First-principles data

Formula & Space group & System & Method & Result & experiment \\
\hline
Nb3Ru2Mo2 & R-3m & - & r²SCAN+SOC & calculated bandgap 0.00 eV & - \\
BeHg3S4 & P-43m & - & DFT (PBEsol) & directionally averaged hole effective mass (harmonic mean) 0.865 m₀; Voigt–Reuss–Hill shear modulus 22.90 GPa; polycrystalline Young's modulus (Hill) 61.75 GPa; second-order elastic constant C11 86.17 GPa; second-order elastic constant C12 58.66 GPa & - \\
Fr2K3Cl5 & C2/m & - & DFT (r2SCAN) & cell volume per atom 37.3 Å³ per atom & - \\
VMo3Cu4Al4 & I4mm & at 16 GPa & DFT (r2SCAN) & relative volume change -7.876 % & - \\
wolframite-type MgWO4 & P2/c & -0.8% biaxial strain in the (001) plane & DFT (r2SCAN) & cell volume per atom 10.8 Å³ per atom & unstrained MgWO4 (P2/c): volume = 10.98 Å³/atom (diffraction) \\
PtRh4Au4 & I4/mmm & - & DFT (r2SCAN) & calculated density 16.41 g/cc; nearest-neighbor distance averaged over all atoms 2.755 angstrom; a-axis length 8.450 angstrom; c-axis length 3.952 angstrom; mean separation ⟨d⟩ between platinum and its 12 closest neighbors 2.767 angstrom; mean separation ⟨d⟩ between rhodium and its 12 closest neighbors 2.801 angstrom & - \\
Cs2CaH2F2 & I4/mmm & at 4 GPa & DFT (r2SCAN) & cell volume per atom 20.0 Å³ per atom & - \\
θ-Al2O3 & - & - & DD-r²SCANH & calculated min. direct gap 8.766 eV & Al2O3 (α (sapphire), R-3c): band gap = 8.8 eV \\